First-principles data

| crystal | space group | case | functional | remark | result | experiment |
|---|---|---|---|---|---|---|
| AuTe2I | Pmma | +1.2% biaxial strain in the (001) plane | GGA-PBE | - | cell volume per atom 33.3 Å^3/atom | unstrained AuTe2I (Pmma): volume = 30.24 Å³/atom (diffraction) |
| FeGeSSe | Pmc21 | - | revPBE | not the ground state | magnetization M 0.91 μ_B/atom | - |
| ordered CaTi0.5Zr0.5O3 | P4/mmm | - | SevenNet-l3i5 (machine-learned potential) | - | lowest zone-center optical phonon frequency (negative if imaginary) -262.4 cm⁻¹ | - |
| osbornite (titanium nitride) | - | - | LDA | - | electronic density of states near the Fermi level (within about 0.2 eV) 0.404 states/eV per atom; Fermi velocity averaged over the Fermi surface 7.302 10⁵ m/s | - |
| Sr2HfRuO6 | P4/mmm | - | HSEsol | doubtful | max. atomic spin moment m_s 1.245 Bohr magnetons | - |
| Pb2FeTaO6 | P4/mmm | +1.6% biaxial strain in the (001) plane | PET-OMat-S (machine-learned potential) | not the ground state | strain energy per atom 6.501 meV/atom; average in-plane stress (tensile positive) 4.758 GPa | - |
| CoCu | P3m1 | -1.5% biaxial strain in the (0001) plane | MACE-MPA-0 (machine-learned potential) | - | cell volume per atom 11.2 Å^3/atom | - |
| Si2CGe | P3m1 | - | PET-OMat-S (machine-learned potential) | - | enthalpy of formation 0.36 eV per atom | - |
| GeSi9 | R3m | -1.5% biaxial strain in the (0001) plane | LDA | - | lattice constant a 3.784 Å; c 47.33 Å; ρ 2.762 g/cc; mean nearest-neighbour distance 2.328 Å; minimum first-shell coordination distance d_min of Si 2.325 Å; first-shell Si bond distance (max.) 2.380 Å | - |
| CuIn5Se8 | P-42m | -2% biaxial strain in the (001) plane | PET-OMAD-S (machine-learned potential) | - | cell volume per atom 26.7 Å^3/atom | - |
| CdZn2SnSe2Te2 | Cmm2 | - | GGA-PBE | - | conduction-band effective mass 0.32 m_e | - |
| GeSiO4 | C2221 | - | RPBE | - | theoretical band gap E_g 4.39 eV | - |
| AlPN2 | - | two-dimensional (2D) nanosheet, -0.8% biaxial strain in its plane | r²SCAN | - | E_vac − E_VBM 6.32 eV | - |
| half-Heusler TiFeSb | - | - | LDA | - | magnetization M 0.21 μ_B/atom | - |
| ordered Sc0.5Al0.5N | P4/mmm | +3% biaxial strain in the (100) plane | PW91 | without LO-TO splitting | ω_max(Γ) 559 cm⁻¹ | - |
| BaGdSi4 | Immm | +1% biaxial strain in the (010) plane | GGA-PBEsol | - | magnetization M 1.14 μ_B/atom | - |